| Formula | Space group | Case | Theory | Remark | Average volume per atom [A^3/atom] | expt. |
|---|---|---|---|---|---|---|
| hexagonal Mg2Ni | - | +1.2% (10-10) biaxial strain | EAM (force field) | - | 19 | unstrained Mg2Ni (P6222): volume 17.17 Å³/atom (diffraction) |
| GeSi3 | R3m | -0.75% biaxial strain in the (0001) plane | DFT-LDA | - | 20 | - |
| cubic lutetium dihydride | - | -0.75% (110) biaxial strain | GGA-PBEsol | - | 10 | unstrained LuH2 (Fm-3m): volume 10.62 Å³/atom (diffraction) |
| trigonal ordered In0.5Al0.5N | P3m1 | +2% (10-10) biaxial strain | PBE+D3 | - | 13 | - |
| cubic thallium | Im-3m | - | CHGNet 0.3.0 (machine-learned potential) | - | 31 | volume 29.25 Å³/atom (diffraction) |
| 4H-SiC | P63mc | at 3 GPa | GFN1-xTB (tight binding) | - | 11 | SiC (R3m) at ambient pressure: volume 10.36 Å³/atom (diffraction) |
| ScTi3N4 | Pm-3m | +1% biaxial strain in the (001) plane | GFN1-xTB (tight binding) | - | 9 | - |
| monoclinic ordered CoNiSi0.5Ge1.5 | Pm | uniaxial strain ∥ [010]: -3% | MACE-MPA-0 (machine-learned potential) | - | 13 | - |
| trigonal KZnErH6 (potassium zinc erbium hydride) | P3m1 | - | GGA-PBEsol | not the ground state | 10 | - |
| trigonal gallium(III) oxide | P-3m1 | - | GGA-PBEsol | - | 11 | Ga2O3 (C2/m): volume 10.44 Å³/atom (273 K, diffraction) |
| trigonal Cd2HgS2Se | P3m1 | +0.8% (0001) biaxial strain | PET-OMAD-S (machine-learned potential) | - | 26 | - |
| monoclinic Cs2SnPbCl3Br3 | Pm | at 1.5 gigapascals | SevenNet-l3i5+D3(BJ) (machine-learned potential) | - | 34 | - |
| trigonal Ti4Al2CN | P-3m1 | - | GGA-PBEsol | - | 13 | - |
| trigonal Sc2AlN3 (scandium aluminum nitride) | P-3m1 | ordered P3m1 structure with 33% unlike-atom pairs | MACE-MPA-0 (machine-learned potential) | - | 10 | - |
| Li2SrGa2 | I4/mmm | - | GGA-PBE | - | 22 | - |
| trigonal ordered In0.75Ga0.25Te | P3m1 | +1% (0001) biaxial strain | PBE+D3(BJ) | - | 34 | - |
| Ca3AsPO8 | R3m | +1% uniaxial strain along [11-20] | PET-OMAD-S (machine-learned potential) | - | 12 | - |
| monoclinic ordered PbMgS1.75Se0.25 | Cm | -1% (100) biaxial strain | CHGNet 0.3.0 (machine-learned potential) | doubtful: it relaxed to a cell whose proportions differ from the given one's by over 8% | 28 | - |
| WMoC2 | Pmm2 | -0.8% uniaxial strain along [010] | GGA-PBE | - | 10 | - |
| monoclinic ordered Hf0.25Zr0.5Ti0.25Si | Pm | uniaxial strain ∥ [001]: +2% | GGA-PBE | - | 17 | - |
| β-copper(I) chloride | - | - | GGA-PBE | - | 20 | volume 21.25 Å³/atom (diffraction) |
| monoclinic lead sulfite | P2_1/m | uniaxial strain ∥ [001]: +2% | PET-OMat-S (machine-learned potential) | - | 16 | unstrained PbSO3 (P21/m): volume 14.77 Å³/atom (diffraction) |
| half-Heusler TiPtGe | F-43m | +1% biaxial strain in the (111) plane | GGA-PBEsol | - | 17 | - |
| HfZr2TiO8 | Cmmm | -2% biaxial strain in the (001) plane | PET-MAD-S 1.6 (machine-learned potential) | - | 12 | - |
| trigonal ordered Cd0.5Zn0.5S | P3m1 | -2.4% (10-10) biaxial strain | r²SCAN | - | 22 | - |
| orthorhombic Na2Sb2O3Se | Imm2 | - | MACE-MPA-0 (machine-learned potential) | - | 20 | - |
| orthorhombic In2BSb3 | Imm2 | uniaxial strain ∥ [001]: -1.2% | r²SCAN | - | 29 | - |
| B2 ruthenium aluminide | - | - | GGA-PBEsol | - | 13 | volume 13.39 Å³/atom (diffraction) |
| tetragonal TiMoCoAu intermetallic | P4mm | +1.6% (001) biaxial strain | PET-OMAD-S (machine-learned potential) | - | 15 | - |
| tetragonal yttrium tantalate | I-4m2 | - | MACE-MPA-0 (machine-learned potential) | - | 15 | YTaO4 (P2/c): volume 12.21 Å³/atom (diffraction) |
| Ga2AlBAs4 | Pm | - | GFN1-xTB (tight binding) | - | 20 | - |
| trigonal In2GaP2Bi | P3m1 | - | DFT-LDA | - | 27 | - |